DFT results

Ba_Rb in monoclinic AuKRbSb in P21/m (1 in 8) was studied in HSE06 hybrid DFT, where its computed largest spacing between adjacent energy levels near the Fermi level equals 1.334 eV and its computed energy gap between occupied and unoccupied states equals 0.000 eV.
Ga_Bi in rhombohedral AlBiO3 in R3c (1 in 8) was studied in HSE06 hybrid DFT, where its computed largest spacing between adjacent energy levels near the Fermi level equals 4.196 eV and its computed energy gap between occupied and unoccupied states equals 4.196 eV.
Within HISS, neutral V_La in monoclinic AlLaGeO5 in C2/c (32-atom cell) is found to have a computed largest spacing between adjacent energy levels near the Fermi level of 3.128 eV, a computed energy gap between occupied and unoccupied states of 3.056 eV, a net spin magnetization integrated over the cell of 3 μB and a highest spin moment of any atom of 0.781 μB.
Within B3LYP, Zr_Y (site 2 of 2) in monoclinic ScY2La3O9 in Cm (1 in 4) is found to have a computed largest spacing between adjacent energy levels near the Fermi level of 3.962 eV, a computed energy gap between occupied and unoccupied states of 1.408 eV, a net spin magnetization integrated over the cell of 1 μB and a highest spin moment of any atom of 0.053 μB.
Neutral V_Al (site 1 of 2) in orthorhombic ordered Ga0.25Al0.75Sb in Pmm2 (32-atom cell) was studied in DD-r2SCANH (remark: doubtful: the moment doesn't fit the electron count, so bands are partly filled on this k-mesh), where its computed largest spacing between adjacent energy levels near the Fermi level equals 0.753 eV, its computed energy gap between occupied and unoccupied states equals 0.000 eV, its net spin magnetization integrated over the cell equals 0.750 μB and its highest spin moment of any atom equals 0.236 μB.
Within DFT (PBEsol), Ge_Al in orthorhombic Al2SrS4 in Cccm (1 in 12) is found to have a computed largest spacing between adjacent energy levels near the Fermi level of 1.782 eV and a computed energy gap between occupied and unoccupied states of 0.072 eV.
Bi substituting for In in In2Si2O7 in C2/m (1 in 6) was studied in HSEsol, where its computed largest spacing between adjacent energy levels near the Fermi level equals 4.349 eV and its computed energy gap between occupied and unoccupied states equals 4.349 eV.
K4RhO5 in I4 was studied in HSE06 hybrid DFT, where its computed largest spacing between adjacent energy levels near the Fermi level equals 2.069 eV, its computed energy gap between occupied and unoccupied states equals 2.069 eV and its highest spin moment of any atom equals 1.313 μB.
Within HSE06 hybrid DFT, orthorhombic SnTl2O3 in Pnma is found to have a computed largest spacing between adjacent energy levels near the Fermi level of 1.771 eV and a computed energy gap between occupied and unoccupied states of 1.771 eV.
In substituting for Cd (site 3 of 3) in CdI2 in P-3m1 (1 in 12) was studied in rev-vdW-DF2 (remark: doubtful: the moment doesn't fit the electron count, so bands are partly filled on this k-mesh), where its computed largest spacing between adjacent energy levels near the Fermi level equals 1.123 eV and its computed energy gap between occupied and unoccupied states equals 0.000 eV. Measurements on CdI2 (4-layer polytype, P-3m1) find a band gap of 3.1 eV (film, 150 nm, 295 K, optical absorption).
Te_I (site 2 of 2) in a sheet of Bi2SSeI2 (1 in 12) was studied in HISS, where its computed largest spacing between adjacent energy levels near the Fermi level equals 1.570 eV, its net spin magnetization integrated over the cell equals 1 μB and its highest spin moment of any atom equals 0.473 μB.
Se_Ru in FeSi-type RuSi in P213 (1 in 16) was studied in revPBE0, where its computed largest spacing between adjacent energy levels near the Fermi level equals 0.569 eV and its computed energy gap between occupied and unoccupied states equals 0.000 eV. Experiment gives undoped RuSi (P213) a band gap of 0.26 eV (electrical transport).
Within HSE06 hybrid DFT, monoclinic Al2GaSc4N7 in Cm is found to have a computed largest spacing between adjacent energy levels near the Fermi level of 1.867 eV and a computed energy gap between occupied and unoccupied states of 1.867 eV.
P_Si in orthorhombic CuSiO3 in Pmma (25% P) was studied in r2SCAN meta-GGA (remark: not the ground state), where its computed largest spacing between adjacent energy levels near the Fermi level equals 1.084 eV and its computed energy gap between occupied and unoccupied states equals 0.000 eV. Experimentally, undoped CuSiO3 (dehydrated dioptase, R-3) has a band gap of 3.52 eV (powder, 300 K, UV-VIS reflectance).
Within r2SCAN meta-GGA, monoclinic Cd2MgSe3 in Cm is found to have a computed largest spacing between adjacent energy levels near the Fermi level of 1.585 eV and a computed energy gap between occupied and unoccupied states of 1.585 eV.
Within HSE06 hybrid DFT, Cd_Al in tetragonal ordered In0.25Ga0.5Al0.25P in I-4 (1 in 4) is found to have a computed largest spacing between adjacent energy levels near the Fermi level of 2.110 eV and a computed energy gap between occupied and unoccupied states of 0.000 eV.